| Formula | Space group | System | Functional | Volume [Å³ per atom] | measured |
|---|---|---|---|---|---|
| rocksalt germanium selenide | - | - | r2SCAN+rVV10 | 21.9 | GeSe (Pnma): volume = 22.57 Å³/atom (diffraction) |
| MoAsI | Pnma | ε_biax = +1% in the (001) plane | PBE+D3(BJ) | 22.5 | - |
| Ga2NP | P-6m2 | - | LDA | 18.8 | - |
| diamond cubic Si | Fd-3m | - | r2SCAN | 20.2 | volume = 20.02 Å³/atom (300 K, diffraction) |